[SCAN] Al2GaN2As in P1, No. 1: average DOS within approximately ±0.4 eV of the Fermi level = 0.055 states/eV per atom
[MACE-MPA-0 (machine-learned potential)] Fe7Co in Fmmm, Pt substituting for Co, 1 in 4: energy of substitution = -0.36 eV
[r2SCAN meta-GGA] CdK2Cs2P2 in R-3m, No. 166: E_f = -0.46 eV/atom
[HSE06 hybrid DFT] SnCuPdSc in F-43m, No. 216, silicon replacing tin (Si(Sn)), substituted fraction x = 1/8: average DOS within approximately ±0.4 eV of the Fermi level = 0.245 states/eV per atom
[PET-OMat-S (machine-learned potential)] Mo8V2TiHf in Pmm2, No. 25: E_f = 0.14 eV/atom
[r²SCAN+rVV10] LuMn2C2 in Fddd: E_f = -0.29 eV/atom
[HSE06+D3] ScBr3 in R-3, No. 148, 2D sheet, 4-layer (remark: doubtful: the cell may not be fully relaxed): E_vac − E_VBM = 8.08 eV
[r²SCAN+SOC] Zr3TiTe8 in C2/m, neutral F interstitial, 24-atom cell, from the pure elements (remark: doubtful: it includes the strain energy of another functional's geometry): formation energy E_f = -2.04 eV
[r²SCAN+rVV10] InAgSe2(100) surface in Pna2_1, No. 33, film thickness 11.0 Å: electron affinity = 4.72 eV
[r2SCAN meta-GGA] In2Al3AgSe8 in P-4, No. 81: E_f = -0.81 eV/atom
[HSE06 hybrid DFT] Cu2MoTi5(100) surface in I4/mmm, No. 139, film thickness 11.1 Å: electron work function = 4.24 eV
[DD-r²SCANH] Rb2CdCl2Br2 in I4/mmm: calculated largest Eg near the Fermi energy = 5.934 eV, calculated gap between the highest occupied and lowest unoccupied levels = 5.934 eV
[HSE06 hybrid DFT] MnMgF4 in P2_1/c, No. 14, chlorine replacing fluorine (Cl(F)) (next to 1 Mg and 2 Mn), substituted fraction x = 1/24: calculated largest Eg near the Fermi energy = 5.389 eV, calculated gap between the highest occupied and lowest unoccupied levels = 5.389 eV, net μ_spin per cell = 0.000 μB, largest local spin magnetic moment μ_spin = 4.478 μB
[DFT (PBEsol)] IrCs2ClBr5(100) surface in I4mm, No. 107, film thickness 3.7 Å: average DOS within approximately ±0.2 eV of the Fermi level = 0.953 states/eV per atom, near-EF spin polarization = -78.38 %, largest local spin magnetic moment μ_spin = 0.532 μB
[DSH] CsH in P-6m2, No. 187: calculated largest Eg near the Fermi energy = 5.053 eV, calculated gap between the highest occupied and lowest unoccupied levels = 5.053 eV [expt.: CsH (Fm-3m): band gap 4.4 eV (at zero pressure)]
[DD-RSH-CAM] K3Ta2BiO9 in P-3m1, Zr substituting for Ta, 1 in 4 (remark: doubtful): net μ_spin per cell = 1 μB
[HSE06+D3(BJ)] TiHf2Te6 in R-3, No. 148: average DOS within approximately ±0.2 eV of the Fermi level = 0.172 states/eV per atom
[r²SCAN+D3(BJ)-ATM] V2Mo2S5Te3 in Cm, No. 8, antimony replacing tellurium (Sb(Te)) (site 3 of 3), substituted fraction x = 1/6: average DOS within approximately ±0.4 eV of the Fermi level = 0.473 states/eV per atom
[HSE06 hybrid DFT] Hf3PdNiSi3 in Amm2, neutral Si-on-Pd antisite, 48-atom cell: average DOS within approximately ±0.4 eV of the Fermi level = 0.301 states/eV per atom
[DFT (PBEsol)] CaKSbI6 in P312, No. 149: electron effective mass = 0.94 m_e
[HSE06 hybrid DFT] trirutile Li2GeF6: volume per atom = 10.4 A^3/atom [expt.: Li2GeF6 (P321): volume 10.48 Å³/atom (diffraction)]
[PET-MAD-S 1.6 (machine-learned potential)] Nb2AlTiC4 in P-1, No. 2, neutral vacancy on the titanium sublattice (V(Ti)), 32-atom host supercell, chemical potentials taken from the elemental phases: formation energy E_f = 7.68 eV
[r²SCAN+rVV10] MnAs2F12 in P-1, No. 2, 2D sheet, 2-layer: electron affinity = 5.32 eV
[rev-vdW-DF2] GeS in Amm2, No. 38: volume per atom = 21.3 A^3/atom [expt.: GeS (Pnma): volume 20.54 Å³/atom (diffraction)]